rhombohedral (H3O)CoF3 [No. 161] by DFT-r2SCAN => enthalpy of formation -1.65 eV atom⁻¹
hexagonal K8Te7 [No. 187] by DFT-PBE => enthalpy of formation -0.86 eV atom⁻¹
rhombohedral LiBi2SbO6 [No. 146] by DFT-HSE06 => enthalpy of formation -1.38 eV atom⁻¹
tetragonal ThOS [No. 129] by r²SCAN+rVV10 => enthalpy of formation -3.41 eV atom⁻¹
orthorhombic CsPd2P2 [No. 63], non-spin-polarized by r²SCAN+rVV10 => enthalpy of formation -0.59 eV atom⁻¹
chalcopyrite CuBSe2 [No. 122] by HSEsol => enthalpy of formation -0.27 eV atom⁻¹
Ca3PCl3 [Pm-3m] by DFT-PBE => enthalpy of formation -2.06 eV atom⁻¹
Na2MnIrO6 [C2/m] by r²SCAN+U => enthalpy of formation -1.45 eV atom⁻¹
rhombohedral SrCoF6 [No. 166] by PBE+U => enthalpy of formation -2.80 eV atom⁻¹
PbF2 [P21/m] by DFT-HSE06 => enthalpy of formation -2.36 eV atom⁻¹; vs lab value: PbF2 (phase not stated): formation enthalpy = -664 kJ/mol (298 K)
triclinic LiMnO2 [No. 1] by DFT-r2SCAN => enthalpy of formation -2.16 eV atom⁻¹; vs lab value: LiMnO2 (Pmmn): formation enthalpy = -2.175 eV/atom (powder, 300 K)
orthorhombic Lu3AuN [No. 62], non-spin-polarized by DFT-r2SCAN => enthalpy of formation -1.24 eV atom⁻¹
KMnCl3 [Pnma] by r²SCAN+U => enthalpy of formation -1.91 eV atom⁻¹; vs lab value: KMnCl3 (phase not stated): formation enthalpy = -223.4 kcal/mol, or -1.938 eV/atom (298 K, solution calorimetry)
orthorhombic Cu3Mg5O8 [No. 49] by DFT-r2SCAN => enthalpy of formation -2.10 eV atom⁻¹
orthorhombic RhO2H [No. 58] by DFT-r2SCAN => enthalpy of formation -0.97 eV atom⁻¹
monoclinic Sr2ZrCl8 [No. 15] by r²SCAN+rVV10 => enthalpy of formation -2.54 eV atom⁻¹
AgBiI4 [Imma] by r²SCAN+rVV10 => enthalpy of formation -0.41 eV atom⁻¹
KTlTe2 [I-4] by DFT-PBEsol => enthalpy of formation -0.51 eV atom⁻¹
BaLa2Zn3Sn3 [P63/mmc] by DFT-r2SCAN => enthalpy of formation -0.70 eV atom⁻¹
Ti3CO2 [C2/m] by DFT-PBE => enthalpy of formation -1.98 eV atom⁻¹
orthorhombic CaPuF6 [No. 38] by DFT-r2SCAN => enthalpy of formation -3.96 eV atom⁻¹
Cs4AgBi [I41/amd] by DFT-PBE => enthalpy of formation -0.21 eV atom⁻¹
trigonal Cd2Os(CN)6 [No. 162] by DFT-r2SCAN => enthalpy of formation 0.10 eV atom⁻¹
rhombohedral Cs2TlMnCl6 [No. 166] by r²SCAN+U => enthalpy of formation -1.73 eV atom⁻¹